We ran PBE+D3 on titanium nickel antimonide (TiNiSb) [F-43m, no. 216] and found that its Ti spin moment is 0.00 μ_B.
When Fe2(SeO3)3 (phase not stated) is measured, the formation enthalpy is -1706.2 kJ/mol (298 K). When Fe2(SeO3)3 [P63/m] is calculated with r2SCAN, the E_f is -1.11 eV per atom.
When Cs2HgSe2 (Pbam) is measured, the optical gap is 3.0 eV (at an unstated temperature, by diffuse reflectance, on a powder). When cesium mercury selenide (Cs2HgSe2) [Pbam, no. 55] (on the r2SCAN+rVV10 structure) is calculated with G₀W₀@PBE, the calculated energy gap is 3.50 eV.
In experiments on ZrGeTe4 (Cmc21), the optical gap is 0.5 eV (roughly, an indirect gap, at room temperature, from a Tauc plot, on bulk flakes). We ran LAK on ZrGeTe4 [Cmc2_1, no. 36] (on the r2SCAN+rVV10 structure) and found that its calculated energy gap is 0.52 eV.
When indium(II) telluride-II is calculated with r2SCAN+rVV10, the TO(Γ) frequency is 88.3 cm⁻¹.
Measurements on HgCl (I4/mmm) find a cohesive energy of 631.21 kJ/mol for Hg2Cl2 (enthalpy of atomisation at 298.15 K). We ran r2SCAN on HgCl [I4/mmm] and found that its cohesive energy E_coh is 1.57 eV per atom.
When Pt2Al3 intermetallic [P-3m1, no. 164] is calculated with BEEF-vdW, the atomic volume is 16.4 Å3/atom.
In the lab, SbF3 (Ama2) shows a = 7.26, b = 7.46, c = 4.95 Å (diffraction, on the paper's own axes). When SbF3 [Ama2] is calculated with HSEsol, the unit-cell parameter a is 7.052 Å, the unit-cell edge length b is 7.451 Å and the cell parameter along the c axis is 4.986 Å.
As measured, NiCl2 (R-3m) has a = 3.478, c = 17.41 Å. We ran vdW-DF3-opt2 on CdCl2-type NiCl2 [R-3m] and found that its unit-cell parameter a is 3.448 Å and its cell parameter along the c axis is 16.809 Å.
Measurements on NaF (Fm-3m) find a refractive index of 1.3 (at 589 nm). When villiaumite (sodium fluoride) is calculated with PBE0 (remark: of the electrons alone, at long wavelengths), the optical index n is 1.33 and the optical birefringence is 0.000.
When CsYHgSe3 [Cmcm] is calculated with r2SCAN+rVV10, corrected for spin-orbit coupling, the E_f is -1.47 eV per atom.
Experimentally, HgIn2S4 (Fd-3m) has a smallest direct gap of 1.75 eV (optical reflection). We ran HSEsol on spinel mercury thioindate and found that its calculated smallest direct band-gap energy Eg,dir is 1.81 eV.
When rhodochrosite (MnCO3) [R-3c] is calculated with r2SCAN+rVV10, the calculated smallest direct band-gap energy Eg,dir is 3.41 eV.
Experiment gives TeO2 (P41212) a smallest direct gap of 3.79 eV (alpha-TeO2 (paratellurite), powder, diffuse reflectance spectroscopy). When paratellurite (tellurium(IV) oxide) is calculated with HSE06, corrected for spin-orbit coupling, the calculated smallest direct band-gap energy Eg,dir is 4.09 eV.
When cubic CsSnCl3 [Pm-3m] is calculated with SCAN, the E_f is -1.63 eV per atom.
In the lab, LiBaF3 (Pm-3m) shows a static permittivity of 11.71 (cubic). We ran PBE+D3 on barium lithium fluoride [Pm-3m, no. 221] and found that its static εr is 15.9.
As measured, ZrSe3 (P21/m) has an optical gap of 1.2 eV (ZrSe3 type, optical absorption). We ran r2SCANh on zirconium triselenide [P2_1/m, no. 11] (on the r2SCAN+rVV10 structure) and found that its calculated energy gap is 1.10 eV.
We ran G0W0 and the Wannier-Mott model, for the lowest exciton, which may be dark or indirect on CsBi3Se5 [Pnma] (on the r2SCAN+rVV10 structure) (remark: estimated for the indirect exciton, with the direct one at 1.75 eV, and with the binding by the Wannier–Mott model) and found that its calculated optical band gap is 1.60 eV.
As measured, Y3Al5O12 (Ia-3d) has a band gap of 8.0 eV. When YAG (yttrium aluminium garnet) [Ia-3d, no. 230] (on the r2SCAN structure) is calculated with HSE06 with spin-orbit coupling, the calculated smallest direct band-gap energy Eg,dir is 6.24 eV.
Experiment gives KTaO3 (Pm-3m) a band gap of 3.6 eV (n-type). We ran G₀W₀@PBE on cubic potassium metatantalate (on the r2SCAN structure) and found that its calculated energy gap is 3.70 eV.
When Zr3N4 (I-43d) is measured, the volume is 10.94 Å³/atom (diffraction). We ran LAK on c-trizirconium tetranitride [I-43d, no. 220] and found that its atomic volume is 11.5 Å3/atom.
In experiments on La4FeSb2Se10 (Pbcm), a = 15.596, b = 7.869, c = 13.96 Å (293 K, diffraction, on the paper's own axes). We ran BLYP on La4FeSb2Se10 [Pbcm, no. 57] and found that its unit-cell parameter a is 16.210 Å, its unit-cell edge length b is 8.280 Å and its cell parameter along the c axis is 14.117 Å.
As measured, CdMoTeO6 (P-421m) has a band gap of 3.59 eV (tetragonal). We ran PBE0 on cadmium telluromolybdate [P-42_1m, no. 113] and found that its calculated energy gap is 5.27 eV.
As measured, CoB (Pnma) has a = 5.25, b = 3.042, c = 3.956 Å (powder X-ray diffraction, on the paper's own axes). We ran AM05 on CoB [Pnma] and found that its unit-cell parameter a is 5.062 Å, its unit-cell edge length b is 3.048 Å and its cell parameter along the c axis is 3.882 Å.